{"compound": "Nb4MoSSe9", "space_group": "R3m", "method": "rVV10", "density of electronic states g(E) within roughly 0.4 eV on either side of the Fermi level [states/eV per atom]": 0.585, "near-EF spin polarization [%]": -3.98, "largest local spin magnetic moment μ_spin [Bohr magnetons]": 0.333}
{"compound": "In3Se2", "space_group": "R-3m", "system": "(10-11) surface, 10.5 Å film", "method": "r²SCAN+D4", "density of electronic states g(E) within roughly 0.2 eV on either side of the Fermi level [states/eV per atom]": 0.222}
{"compound": "Ga5As3Te3", "space_group": "Pmm2, No. 25", "method": "r²SCAN", "density of electronic states g(E) within roughly 0.4 eV on either side of the Fermi level [states/eV per atom]": 0.041}
{"compound": "Hf6IrSb2", "space_group": "P31m", "system": "neutral Hf vacancy (13-fold site), 27-atom cell, from the pure elements", "method": "r²SCAN", "E_f [eV]": 2.52}
{"compound": "Pd9Te16N2", "space_group": "R3m", "system": "far pair", "method": "N12", "density of electronic states g(E) within roughly 0.4 eV on either side of the Fermi level [states/eV per atom]": 0.567}
{"compound": "Hf2Zr3Se4Te6", "space_group": "Cm, No. 8", "system": "freestanding sheet, 1L", "method": "rVV10", "E_f [eV/atom]": -0.89}
{"compound": "SrLa4Pt4", "system": "(100) film, about 10 Å thick (on the ordered crystal's own axes), with Y for the outermost La", "method": "v2-sregTM", "work function Φ [eV]": 3.23}
{"compound": "Si4GeCSn2", "space_group": "Pm", "method": "r²SCAN", "average distance d_avg from Ge to the 4 nearest atoms [Å]": 2.390, "average distance d_avg from C to the 4 nearest atoms [Å]": 2.166}
{"compound": "(11-20) Ac2S2Te surface", "space_group": "P-3m1, No. 164", "system": "9.7-Å-thick slab", "method": "HISS", "E_vac − E_CBM [eV]": 2.11}
{"compound": "V2W6CN7", "space_group": "P3m1", "method": "DFT-LDA", "remark": "doubtful: it includes the strain energy of another functional's geometry", "E_f [eV/atom]": -0.99}
{"compound": "Ni2CuIn2", "space_group": "P-3m1, No. 164", "method": "SevenNet-0 (machine-learned potential)", "lowest optical phonon frequency at Γ (imaginary shown as negative) [cm^-1]": 87.33}
{"compound": "(110) ThS2 surface", "space_group": "Fm-3m, No. 225", "system": "11.7-Å-thick slab", "method": "HSE12s", "calculated band gap Eg [eV]": 2.48}
{"compound": "Pd6Cu2Ge", "space_group": "C2/m", "system": "(001) surface, 15.4 Å film", "method": "r²SCAN", "work function Φ [eV]": 4.41}
{"compound": "HfZr12Zn3", "space_group": "P4/mmm, No. 123", "system": "neutral Zr antisite on the Zn site (site 1 of 2), 32-atom supercell", "method": "r²SCAN", "density of electronic states g(E) within roughly 0.4 eV on either side of the Fermi level [states/eV per atom]": 1.078}
{"compound": "Y2AgGa9", "space_group": "P4/mmm", "system": "neutral Ag-on-Y antisite, 24-atom cell, from the pure elements", "method": "MACE-MPA-0 (machine-learned potential)", "E_f [eV]": 2.23}
{"compound": "RhGe4", "space_group": "P3121, No. 152", "system": "Pb-for-Ge substitution (site 1 of 3), site fraction 1/24", "method": "GGA-PBEsol", "density of electronic states g(E) within roughly 0.4 eV on either side of the Fermi level [states/eV per atom]": 0.294}
{"compound": "PdAgZnIn", "space_group": "F-43m, No. 216", "system": "Ni-for-Zn substitution, site fraction 1/8", "method": "MACE-MPA-0 (machine-learned potential)", "substitution energy E_sub [eV]": 0.52}
{"compound": "TiRh6Al5", "space_group": "Cmmm, No. 65", "system": "neutral Rh vacancy (next to 7 Al and 1 Ti), 36-atom supercell", "method": "HISS", "density of electronic states g(E) within roughly 0.4 eV on either side of the Fermi level [states/eV per atom]": 0.213}
{"compound": "(101) Ag2HgI4 surface", "space_group": "I-42m, No. 121", "system": "22.6-Å-thick slab", "method": "GAM", "calculated minimum direct band gap [eV]": 1.633, "experimental value": "Ag2HgI4 (I-4): band gap = 2.45 eV (nanostructure, diffuse reflectance)"}
{"compound": "Ta7W5", "space_group": "Cmmm", "system": "neutral W-on-Ta antisite (next to 8 Ta), 24-atom cell", "method": "r²SCAN+SOC", "density of electronic states g(E) within roughly 0.4 eV on either side of the Fermi level [states/eV per atom]": 0.774}
{"compound": "(110) RhCu8 surface", "space_group": "I4/mmm, No. 139", "system": "5.4-Å-thick slab", "method": "DFT-LDA", "remark": "doubtful: it includes the strain energy of another functional's geometry", "surface formation energy [J m⁻²]": 2.23}
{"compound": "Hg2Zn4S3Se3", "space_group": "P1", "system": "Al substituting for Zn (site 2 of 4), 1 in 8", "method": "r²SCAN+D3(BJ)", "remark": "doubtful: it includes the strain energy of another functional's geometry", "substitution energy E_sub [eV]": 0.61}
{"compound": "B2 TiRu", "space_group": "Pm-3m, No. 221", "system": "Gd-for-Ti substitution, site fraction 1/16", "method": "PET-OMat-S (machine-learned potential)", "substitution energy E_sub [eV]": 2.19}
{"compound": "ordered AlP0.5As0.5", "space_group": "P1, No. 1", "system": "Sb-for-As substitution (site 4 of 4), site fraction 1/8", "method": "mBJ", "calculated largest energy gap near the Fermi level [eV]": 1.931, "calculated electronic gap between occupied and empty levels [eV]": 1.931}
{"compound": "Hf4ZnN2", "space_group": "P21/m", "system": "neutral Hf vacancy (3-fold site), 28-atom cell, from the pure elements", "method": "r²SCAN", "E_f [eV]": 2.82}
{"compound": "tetragonal Nb4N3", "system": "Re-for-Nb substitution (5-fold site), site fraction 1/20", "method": "GGA-PBEsol", "substitution energy E_sub [eV]": 2.88}
{"compound": "(100) Ga2AlN2P surface", "space_group": "Imm2, No. 44", "system": "10.2-Å-thick slab", "method": "HISS", "calculated band gap Eg [eV]": 3.17}
{"compound": "Sr2ZnGa3Al4", "space_group": "P-4m2", "method": "optB86b-vdW", "density of electronic states g(E) within roughly 0.4 eV on either side of the Fermi level [states/eV per atom]": 0.258}
{"compound": "ScPdAuZn", "space_group": "F-43m", "system": "neutral Sc-on-Pd antisite, 32-atom cell, from the pure elements", "method": "DFT-LDA", "remark": "doubtful: it includes the strain energy of another functional's geometry", "E_f [eV]": 1.04}
{"compound": "(11-20) BaCaPt2Ga2 surface", "space_group": "P-3m1, No. 164", "system": "8.8-Å-thick slab", "method": "MS0", "density of electronic states g(E) within roughly 0.2 eV on either side of the Fermi level [states/eV per atom]": 0.506}
{"compound": "InAl2As3", "space_group": "P3m1, No. 156", "system": "neutral As vacancy (site 3 of 6), 36-atom supercell", "method": "r²SCAN", "remark": "doubtful", "net spin magnetization integrated over the cell [Bohr magnetons]": 1}
{"compound": "PdTl2Cl6", "space_group": "Fm-3m", "system": "(110) surface, 13.7 Å film", "method": "MGGAC", "calculated minimum direct band gap [eV]": 1.516}